Computed values

pyrite-type MnSe2 (Pa-3) was studied in vdW-DF2, where its computed smallest direct band-gap energy Eg,dir equals 0.48 eV.
CaZn₂N₂ (#164) was studied in HSEsol, where its computed smallest direct band-gap energy Eg,dir equals 1.98 eV. As measured, it has a band gap of 1.9 eV (crystalline CaZn2N2, powder, 300 K, optical absorption).
TlTaS3 (Pnma) (on the r2SCAN structure) was studied in an optimally tuned hybrid with spin-orbit coupling, where its computed smallest direct band-gap energy Eg,dir equals 1.18 eV. In the lab, it shows an optical gap of 0.78 eV (at an unstated temperature).
Within r2SCANh, CdCl2-type CoCl₂ is found to have a computed smallest direct band-gap energy Eg,dir of 3.47 eV. When CoCl2 (R-3m) is measured, the optical gap is 3.35 eV (single crystal, charge-transfer absorption edge).
Nd2Te3 (Pnma) was studied in r2SCAN0 (remark: 4f levels left out), where its computed smallest direct band-gap energy Eg,dir equals 1.21 eV. In the lab, Nd2Te3 (Th3P4 type, I-43d) shows a band gap of 0.6 eV.
Hg₂SO₄ (#13) was studied in r2SCANh, where its computed smallest direct band-gap energy Eg,dir equals 3.98 eV.
Within B3LYP, BaMgF₄ (#36) is found to have a computed smallest direct band-gap energy Eg,dir of 9.37 eV. As measured, it has an optical gap of 9.5 eV (absorption onset from transmission and excitation spectra).
Within G0W0@HSE06, MgS (#216) (r²SCAN-relaxed geometry) is found to have a computed smallest direct band-gap energy Eg,dir of 5.71 eV.
Within B3LYP, spinel Sn₃N₄ (r²SCAN-relaxed geometry) is found to have a computed smallest direct band-gap energy Eg,dir of 1.93 eV. Measurements on it find a band gap of 1.6 eV (powder, soft X-ray absorption and emission spectroscopy).
yellow InCl was studied in PBE0, where its computed smallest direct band-gap energy Eg,dir equals 3.57 eV.
Within PBE0, LaOBr (#129) is found to have a computed smallest direct band-gap energy Eg,dir of 6.19 eV. Measurements on it find a band gap of 5.35 eV (powder, diffuse reflectance).
Within HSE06+D3, Cs₂KMnF₆ (#225) is found to have a computed smallest direct band-gap energy Eg,dir of 3.69 eV.
Within G0W0@PBE, rocksalt KF (r²SCAN-relaxed geometry) is found to have a computed smallest direct band-gap energy Eg,dir of 10.37 eV. Experiment gives it a band gap of 10.7 eV (rocksalt).
Within r2SCANh, Pb₇Bi₄Se₁₃ (#12) is found to have a computed smallest direct band-gap energy Eg,dir of 1.25 eV. Measurements on it find a band gap of 0.29 eV (monoclinic).
zincblende ZnS (#216) was studied in OFR2, where its computed smallest direct band-gap energy Eg,dir equals 2.28 eV. When it is measured, the band gap is 3.54 eV (sphalerite, 298 K).
pyrite-type RuS₂ was studied in r2SCANh, where its computed smallest direct band-gap energy Eg,dir equals 2.05 eV. When it is measured, the smallest direct gap is 1.85 eV.
tetragonal BiOCl (#129) was studied in r2SCAN, where its computed smallest direct band-gap energy Eg,dir equals 3.44 eV. In experiments on it, the smallest direct gap is 3.5 eV (298 K, optical absorption).
Zn₃As₂ (#137) (r²SCAN-relaxed geometry) was studied in G0W0@HSE06, where its computed smallest direct band-gap energy Eg,dir equals 0.80 eV. Experimentally, Zn3As2 (I41/acd) has a band gap of 1.0 eV.
rocksalt AgF (r²SCAN-relaxed geometry) was studied in HSE06 with spin-orbit coupling, where its computed smallest direct band-gap energy Eg,dir equals 2.91 eV. In experiments on it, the smallest direct gap is 4.63 eV (single crystal, direct transition at zone centre).
Within LAK, Fe2Mo3O8 (P63mc) (on the r2SCAN+U structure) is found to have a computed smallest direct band-gap energy Eg,dir of 0.29 eV. As measured, it has a band gap of 1.0 eV (polar hexagonal A2Mo3O8 (kamiokite type), single crystal, optical transmittance).
Tl₂TeI₆ (#14) (lattice parameters and atomic positions from r2SCAN+rVV10) was studied in evGW0, where its computed smallest direct band-gap energy Eg,dir equals 2.70 eV. When it is measured, the optical gap is 1.47 eV (optical).
Within HSE06 with spin-orbit coupling, Ba₂HgS₅ (#62) (lattice parameters and atomic positions from r2SCAN+rVV10) is found to have a computed smallest direct band-gap energy Eg,dir of 2.66 eV.
titanite-type CaSi₂O₅ (#15) was studied in PBEsol, where its computed smallest direct band-gap energy Eg,dir equals 5.15 eV.
Within HSE06, CoP3 (Im-3) (on the r2SCAN structure) is found to have a computed smallest direct band-gap energy Eg,dir of 0.57 eV.
Within PBE0, Sr2Bi2O5 (Pnma) (on the r2SCAN structure) is found to have a computed smallest direct band-gap energy Eg,dir of 3.96 eV.
KAsSe₂ (#9) (lattice parameters and atomic positions from r2SCAN+rVV10) was studied in r2SCAN0, where its computed smallest direct band-gap energy Eg,dir equals 3.22 eV.
monoclinic Nd₂Ti₂O₇ (#4) was studied in r2SCAN0 (remark: 4f levels left out), where its computed smallest direct band-gap energy Eg,dir equals 5.68 eV.
scheelite LiYF₄ (r²SCAN-relaxed geometry) was studied in QSGW, where its computed smallest direct band-gap energy Eg,dir equals 14.76 eV. As measured, it has a band gap of 10.0 eV (scheelite).
1T-ZrS₂ was studied in BLYP (remark: it relaxed far from the starting structure), where its computed smallest direct band-gap energy Eg,dir equals 1.69 eV.
rhombohedral perovskite CsGeCl₃ was studied in PBEsol, where its computed smallest direct band-gap energy Eg,dir equals 1.52 eV.
Within B3LYP, hexagonal perovskite Ba₅Nb₄O₁₅ is found to have a computed smallest direct band-gap energy Eg,dir of 4.52 eV. In experiments on it, the smallest direct gap is 3.9 eV (powder, diffuse reflectance).
rocksalt TmTe (valence configuration includes 4f) was studied in r2SCAN+U, where its computed smallest direct band-gap energy Eg,dir equals 0.90 eV. In the lab, it shows a band gap of 0.3 eV (4f-5d gap).